DFT results

compound; symmetry; system; experimental value; method; result
MnTe; P63/mmc; at 1 GPa; MnTe (P63/mmc): ordered moment = 4.62 μB (for Mn, at 2 K, by neutron diffraction, on a single crystal); HSE06; maximum local spin moment 4.306 μ_B
MnTeO₃; Pnma; -; -; PBE+U; maximum local spin moment 4.620 μ_B
manganese bismuth sulfide MnBi₂S₄; -; sheet; -; PBE+U; maximum local spin moment 4.623 μ_B
VOBr; -; sheet, lattice fixed to that of TiOBr; -; r2SCAN; maximum local spin moment 1.882 μ_B
europium gallium oxide Eu₃GaO; Pm3̄m; uniaxial [111] strain of +3%; -; PBE; "maximum local spin moment 6.596 μ_B; energy relative to the unstrained structure 4.547 meV/atom; uniaxial tensile stress (negative in compression) 2.098 GPa"
Lu₅Co₁₉B₂C₄; P6/mmm; -; -; PBE; maximum local spin moment 1.570 μ_B
potassium calcium vanadium oxide KCa₂V₃O₁₀; P4/mmm; -; -; PBE+U; maximum local spin moment 0.000 μ_B
α-FeSO₄; -; [100] axis strained by +2.4%, remaining dimensions unchanged; unstrained FeSO4 (orthorhombic, Cmcm): ordered moment = 4.1 μB (for Fe, 4.2 K); PBE+U; maximum local spin moment 3.617 μ_B